DFT results

Compound & Symmetry & System & Functional & Remark & Cell volume per atom [A^3/atom] & lab value \\
\hline
cubic perovskite BaMoO$_{3}$ & Pm$\bar{3}$m & - & r2SCAN-L & - & 13.3 & - \\
Li$_{2}$HgTe$_{2}$ & I4/mmm & - & PBEsol+D3(BJ) & - & 27.3 & - \\
NiAs-type AuSn & - & - & GGA-PBEsol & - & 22.5 & volume 22.35 Å³/atom (diffraction) \\
MgO & Fm-3m & +1% uniaxial strain along [001] & LAK & - & 9.3 & unstrained MgO (Fm-3m): volume 9.33 Å³/atom (298 K, diffraction) \\
BaPdLi$_{2}$ & R$\bar{3}$m & - & LDA & - & 22.8 & - \\
SrZnO2 & Cmcm & - & BLYP & - & 14.8 & SrZnO2 (Pnma): volume 13.90 Å³/atom (diffraction) \\
MgCu$_{2}$GeTe$_{4}$ & I$\bar{4}$2m & - & HISS & - & 28.4 & - \\
1T-HfS2 & P-3m1 & at 3 GPa & LDA & - & 19.5 & - \\
SiP & P6$_{3}$mc & - & rev-vdW-DF2 & - & 18.2 & SiP (Cmc21): volume 20.64 Å³/atom (293 K, diffraction) \\
InGaBP$_{3}$ & P6$_{3}$mc & -2% biaxial strain in the (0001) plane & GGA-PBEsol & - & 18.1 & - \\
Zr4In2BN & P-3m1 & - & MACE-MPA-0 (machine-learned potential) & - & 18.3 & - \\
PtPbSe & Pca2$_{1}$ & - & r²SCAN & - & 22.2 & - \\
CaRhSn$_{3}$ & I4mm & - & LDA & - & 23.8 & - \\
HfPtNiZn & Imm2 & - & HSE & - & 15.2 & - \\
TiNb3 & Immm & - & HSE & - & 17.6 & - \\
Ta2V5 & I4/mmm & - & PET-OMAD-S (machine-learned potential) & - & 14.3 & - \\
KTlI2 & R3m & - & GGA-PBEsol & - & 42.3 & - \\
CuAu-ordered Ga$_{0.5}$Al$_{0.5}$N & - & at 4 GPa & GGA-PBEsol & - & 10.7 & - \\
BaAu$_{2}$Ga$_{2}$ & I4/mmm & +2.25% uniaxial strain along [001] & PET-OMat-S (machine-learned potential) & - & 24.2 & - \\
Pd$_{2}$Cd$_{3}$ & P$\bar{3}$m1 & - & optB88-vdW & - & 20.2 & - \\
Co$_{2}$FeSn$_{3}$ & Cmmm & - & HSE12s & not the ground state; doubtful & 20.0 & - \\
antiperovskite Ca3SnO & Pm-3m & - & CHGNet 0.3.0 (machine-learned potential) & - & 23.0 & volume 22.59 Å³/atom (diffraction) \\
TiNiPtAl & F$\bar{4}$3m & - & r2SCAN-L & - & 14.0 & - \\
RbNaZn2P2 & P4mm & - & PET-MAD-S 1.6 (machine-learned potential) & - & 22.6 & - \\